According to revPBE+D3, Fe2Ge3 (P-4c2) has an E$_{f}$ of -0.25 eV atom⁻¹.

According to BEEF-vdW, phenakite-type dilithium molybdate has a v$_{L}$ of 4.91 km s⁻¹, a shear wave velocity of 2.58 km s⁻¹ and a Debye temperature (Θ$_{D}$) of 353 K.

According to revPBE, CoGa3 (P42/mnm) has an a-axis lattice constant of 6.301 Å and a lattice constant c of 6.533 Å. In experiments on it, a = 6.23, c = 6.431 Å (tetragonal).

According to BLYP, Reuss's bound, as under hydrostatic pressure, CaZn2 (Imma) has a bulk modulus B$_{0}$ of 33 GPa.

According to BLYP, BaGa2Si2O8 (C2/c) has a total (electronic + ionic) dielectric constant of 8.5. When BaGa2Si2O8 (phase not stated) is measured, the static permittivity is 7.6 (ceramic, at microwave frequency).

At the PET-OMat (a learned potential that was trained on PBE), at its own relaxed structure and not DFT's level, B2 ScAg (Pm-3m) shows a cell volume per atom of 20.3 Å3/atom. Experimentally, it has a volume of 19.86 Å³/atom (diffraction).

At the HSE06 level, Rh2O3 (R-3c) shows a cell volume per atom of 10.4 Å3/atom.

According to B3LYP, β-caesium sulfate has a calculated bandgap energy of 6.90 eV.

At the HSE06 level, zabuyelite (lithium carbonate) (C2/c, No. 15) (remark: of the electrons alone, at long wavelengths) shows an index of refraction of 1.51 and a birefringence magnitude of 0.139. Experimentally, Li2CO3 (C2/c) has a refractive index of 1.43 (monoclinic, at 589 nm, lower of two listed values).

At the r2SCAN+D4 level, skutterudite CeFe4P12 shows an E$_{f}$ of -0.64 eV atom⁻¹.

At the RPA level, rock-salt LaTe (Fm-3m) (on the r2SCAN+rVV10 structure) shows a bulk modulus B$_{0}$ of 66 GPa. In the lab, it shows a bulk modulus of 60.6 GPa.

According to optB88-vdW, γ-CuTi-type TiAg has an E$_{f}$ of -0.08 eV atom⁻¹. In experiments on it, the formation enthalpy is -3.199 kJ/mol (powder, direct synthesis calorimetry).